Calculated properties

## Cd3BeS4 (#215)
r²SCAN+rVV10 results
volume: 21.9 Å³/atom

## LaSn5 (#123)
r²SCAN+rVV10 results
volume: 28.1 Å³/atom

## Fe3Co4Si (#139)
PBEsol results
volume: 10.8 Å³/atom

## LiCu2Si (Fm-3m)
r²SCAN results
volume: 11.6 Å³/atom
measured: volume = 12.04 Å³/atom (diffraction)

## Zr3SnN2 (#194)
r²SCAN results
volume: 15.4 Å³/atom

## Cu3InTe4 (#121)
r²SCAN results
volume: 27.4 Å³/atom

## La2Be2O5 (#15)
r²SCAN results
volume: 11.4 Å³/atom

## Ni2MnTe3 (P63/mmc)
r²SCAN+rVV10 results
volume: 20.2 Å³/atom